- Pd2Pt3 (space group I4/mmm): SevenNet-0 (machine-learned potential) (remark: without LO-TO splitting) highest zone-center phonon 158 cm⁻¹
- Ba-In compound BaIn2 (space group #129): RPBE (remark: without LO-TO splitting) highest zone-center phonon 116 cm⁻¹
- HfZr2S6 (space group P-3m1): rev-vdW-DF2 (remark: without LO-TO splitting) highest zone-center phonon 345 cm⁻¹
- GaAlNP (space group #156): DFT-PBEsol (remark: without LO-TO splitting) highest zone-center phonon 663 cm⁻¹
- PtPdSi (space group F-43m), +3% uniaxial strain along [001], other dimensions held: DFT-PBE (remark: doubtful: differences from other cells or methods may come from unequal k-meshes, smearings or other settings; without LO-TO splitting) highest zone-center phonon 296 cm⁻¹
- calcium titanium niobium oxide Ca2TiNbO6 (space group #123): SevenNet-0 (machine-learned potential) (remark: without LO-TO splitting) highest zone-center phonon 717 cm⁻¹
- ordered In0.25Al0.75Sb (space group #160): PET-OMat-S (machine-learned potential) (remark: without LO-TO splitting) highest zone-center phonon 313 cm⁻¹
- rhombohedral BaTiO3: DFT-PBEsol (remark: without LO-TO splitting) highest zone-center phonon 517 cm⁻¹; vs measured: highest zone-centre phonon 522 cm⁻¹ (single crystal, Raman scattering)